Calculated properties

HSE06 predicts that PbFCl-type CaHCl (P4/nmm) has a theoretical band gap Eg of 4.94 eV.

r2SCAN predicts that rhombohedral intermetallic ScCu3ZnIn (R3m) has a theoretical band gap Eg of 0.00 eV.

r2SCAN gives MgZnO2 (R-3m) a theoretical band gap Eg of 3.38 eV. Experiment gives Mg0.5Zn0.5O (alloy) a band gap of 4.5 eV (film, metastable solid solution).

r2SCAN predicts that cubic intermetallic Ca2PdAu (Fm-3m) has a theoretical band gap Eg of 0.00 eV.

HSE06 gives HgV2O6 (C2/m) a theoretical band gap Eg of 3.16 eV.

HSE06 predicts that monoclinic Cs3IrF6 (cesium iridium fluoride) (C2/m) has a theoretical band gap Eg of 4.68 eV.

GW (G0W0@r²SCAN) gives rhombohedral SnSi37 (tin silicide) (R3) (start: r²SCAN) a theoretical band gap Eg of 1.27 eV.

r2SCAN predicts that rhombohedral intermetallic Co2PtCu (R-3m) has a theoretical band gap Eg of 0.00 eV.

HSE06 gives orthorhombic RbGeI3 (P212121) a theoretical band gap Eg of 1.80 eV.

DD-r²SCANH with spin-orbit coupling gives hexagonal Mo3S6I2 (P-62m) a theoretical band gap Eg of 1.75 eV.

GW (G0W0@r²SCAN) gives trigonal K2PtF6 (potassium platinum fluoride) (P-3m1) a theoretical band gap Eg of 7.03 eV.

r2SCAN gives LaAlI (R-3m) a theoretical band gap Eg of 0.00 eV.

HSE06 gives Rb2HgF4 (I4/mmm) a theoretical band gap Eg of 3.60 eV.

PBE predicts that rock-salt ScAs (Fm-3m) has a theoretical band gap Eg of 0.00 eV. When ScAs (Fm-3m) is measured, the band gap is 0 eV (metallic, no gap).

PBE predicts that tetragonal intermetallic Fe2CoNi (P4/mmm) has a theoretical band gap Eg of 0.00 eV.

HSE06 predicts that PbHgF4 (Fddd) has a theoretical band gap Eg of 4.03 eV.

HSE06 predicts that BeAl2O4 (Pnma) has a theoretical band gap Eg of 8.33 eV. In experiments on it, the band gap is 9.0 eV (chrysoberyl, single crystal).

HSE06 gives NaLuSe2 (R-3m) a theoretical band gap Eg of 2.71 eV.

HSE06+D3 gives CaPb(BO3)2 (R-3) a theoretical band gap Eg of 3.96 eV.

HSE06 predicts that TlBiF8 (P-1) has a theoretical band gap Eg of 3.70 eV.

r2SCAN gives monoclinic TiNbNiSi2 (titanium niobium nickel silicide) (Cm) a theoretical band gap Eg of 0.00 eV.

HSE06 predicts that La3O4I (P4/mmm) has a theoretical band gap Eg of 3.97 eV.

r²SCAN+U predicts that monoclinic CuFeInO4 (copper iron indium oxide) (Cm) has a theoretical band gap Eg of 0.81 eV.

r2SCAN gives rhombohedral intermetallic Ba2Rh3In (R-3m) a theoretical band gap Eg of 0.00 eV.

HSE06 gives orthorhombic MgTeO4 (Pnc2) a theoretical band gap Eg of 3.38 eV.

HSE06 gives CaAu2O4 (I41/a) a theoretical band gap Eg of 3.36 eV.

HSE06 predicts that alpha-BaZn2As2 has a theoretical band gap Eg of 0.78 eV. In experiments on BaZn2As2 (tetragonal ThCr2Si2-type (beta), I4/mmm), the band gap is 0.23 eV (ceramic, four-probe dc conductivity).

DD-r²SCANH with spin-orbit coupling predicts that rhombohedral RbAlMo2O8 (rubidium aluminum molybdenum oxide) (R-3) has a theoretical band gap Eg of 7.45 eV.

HSE06 predicts that spinel Y2CdTe4 has a theoretical band gap Eg of 0.70 eV.

r²SCAN+rVV10 predicts that rhombohedral CsSmS2 (cesium samarium sulfide) (R-3m) (remark: 4f levels left out) has a theoretical band gap Eg of 2.41 eV.

r2SCAN predicts that monoclinic AgMgF4 (silver magnesium fluoride) (P2/m) has a theoretical band gap Eg of 0.33 eV.

DD-RSH-CAM with spin-orbit coupling gives orthorhombic Na2CdCl4 (sodium cadmium chloride) (Pbam) a theoretical band gap Eg of 7.24 eV.